First-principles data

Calculations on Be3ZnTe4 (P-43m) with HSE06 yield a calculated band gap of 2.7 eV. Calculations on cubic perovskite NpBaO3 with r2SCAN yield a calculated band gap of 1.1 eV. With r²SCAN+rVV10, we obtain for K2CaSe2O6 (R-3m) a calculated band gap of 4.8 eV. With r2SCAN, we obtain for AlLa2Ge6 (P-3m1) (spin polarization neglected) a calculated band gap of 0.0 eV. Calculations on ordered NiGe0.125Si0.875 (P-1) with r2SCAN yield a calculated band gap of 0.0 eV. Calculations on ZnMg2S3 (Cc) with HSE06 yield a calculated band gap of 4.1 eV. With HSE06, we obtain for BiLa3O6 (P21/m) a calculated band gap of 3.9 eV. With an optimally tuned hybrid, we obtain for SO2F2 (P41212) a calculated band gap of 11.6 eV. When ZnSe (P63mc) is measured, the band gap is 2.8 eV (wurtzite). With HSE06, we obtain for wurtzite ZnSe (P63mc) a calculated band gap of 2.5 eV. In experiments on TiZnGd2O6 (P21/c), the band gap is 3.8 eV (powder, diffuse reflectance). Calculations on TiZnGd2O6 (P21/c) with HSE06 yield a calculated band gap of 4.8 eV. With DD-r²SCANH with spin-orbit coupling, we obtain for Ga3CuAs2Se2 (P-4m2) a calculated band gap of 0.8 eV. Calculations on CuMnZr4 (P4/mmm) with r2SCAN yield a calculated band gap of 0.0 eV. Experimentally, TlInSe2 (I4/mcm) has a band gap of 1.1 eV. With HSE06, we obtain for tetragonal thallium indium diselenide a calculated band gap of 1.2 eV. With TASK, we obtain for Cu3ScSe3 (R-3) a calculated band gap of 1.3 eV. Calculations on benitoite-type BaSi4O9 with G0W0 with spin-orbit coupling yield a calculated band gap of 7.7 eV. With r2SCAN, we obtain for CaSc2O4 (calcium scandate) (Pnma) a calculated band gap of 4.0 eV. Experimentally, TiSi2 (Cmcm) has a band gap of 0 eV (C49, metallic, no gap). With r2SCAN, we obtain for C49 TiSi2 (Cmcm) a calculated band gap of 0.0 eV. With HSE06, we obtain for SrS3 (strontium trisulfide) (Pc) a calculated band gap of 2.3 eV. Calculations on Al2CuAgTe4 (I-4) with DD-r²SCANH with spin-orbit coupling yield a calculated band gap of 2.1 eV. With DD-r²SCANH with spin-orbit coupling, we obtain for ScY3O6 (R-3) a calculated band gap of 7.3 eV. Experiment gives Th (Fm-3m) a band gap of 0 eV (a metal, no gap). Calculations on fcc thorium with r2SCAN yield a calculated band gap of 0.0 eV. With HSE06, we obtain for In2MgGeN4 (I-42m) a calculated band gap of 1.9 eV. Experiment gives ZnO (P63mc) a band gap of 3.3 eV (298 K). With HSE06, we obtain for wurtzite ZnO (P63mc) a calculated band gap of 2.5 eV. With r2SCAN, we obtain for CaPtGa (P213) a calculated band gap of 0.0 eV. Calculations on Sc7SiS5 (Cmcm) with r2SCAN yield a calculated band gap of 0.0 eV. With HSE06, we obtain for spinel ZnIn2O4 (Fd-3m) a calculated band gap of 3.0 eV. With r2SCAN, we obtain for NiFe5 (P-3m1) a calculated band gap of 0.0 eV. Calculations on Ta3TiC4 (Pm-3m) with r2SCAN yield a calculated band gap of 0.0 eV. Calculations on Ca4OS3 (Pmn21) with r2SCAN yield a calculated band gap of 3.4 eV. With evGW0, we obtain for Ca6TiO8 (Fm-3m) a calculated band gap of 6.6 eV. Experiment gives Ag2GeO3 (phase not stated) a band gap of 1.8 eV. Calculations on Ag2GeO3 (P212121) with HSE06 yield a calculated band gap of 1.3 eV. With HSE06, we obtain for SnTi3O8 (Cmmm) a calculated band gap of 3.4 eV.